{"compound": "Mo2S10Sn2W", "space_group": "P1", "system": "neutral sulfur vacancy (site 3 of 6), 30-atom simulation cell, with respect to the elemental phases", "method": "HSE06", "remark": "doubtful: it includes the strain energy of another functional's geometry", "defect formation energy [eV]": 0.98}
{"compound": "CsS2Sc", "space_group": "R3m", "system": "neutral sulfur vacancy (site 1 of 2), 28 atoms/cell", "method": "r2SCAN", "remark": "doubtful: the moment doesn't fit the electron count, so bands are partly filled on this k-mesh", "net spin moment of the cell [μB]": 1.017, "largest spin moment on one atom [μB]": 0.074}
{"compound": "ScPd5Ag2", "space_group": "I4/mmm", "system": "(100) surface, 4.0 Å film", "method": "r2SCAN", "density of states within about 0.2 eV of the Fermi level [states/eV per atom]": 0.391}
{"compound": "Co3Ta", "space_group": "I4/mmm", "system": "(100) face, t_film = 3.6 Å", "method": "BEEF-vdW", "density of states within about 0.2 eV of the Fermi level [states/eV per atom]": 1.575, "spin polarisation near the Fermi level [%]": -35.70, "largest spin moment on one atom [μB]": 1.320}
{"compound": "LaO6RuSb", "space_group": "P312", "method": "N12", "theoretical band gap [eV]": 0.00}
{"compound": "Se", "space_group": "P2_12_12_1", "system": "neutral interstitial lithium, 32 atoms/cell", "method": "r2SCAN+D3(BJ)", "net spin moment of the cell [μB]": 1, "largest spin moment on one atom [μB]": 0.250}
{"compound": "Bi2Se2Te", "space_group": "Immm", "system": "(100) face, t_film = 10.6 Å", "method": "HISS+SOC", "theoretical smallest direct gap [eV]": 0.411, "experimental value": "bulk Bi2Se2Te (alloy, R-3m): band gap = 0.25 eV (ARPES at 10-80 K)"}
{"compound": "α-CdCs2I4", "system": "indium replacing cadmium, site fraction 1/4", "method": "r2SCAN+D3(BJ)-ATM", "substitution energy [eV]": 1.05}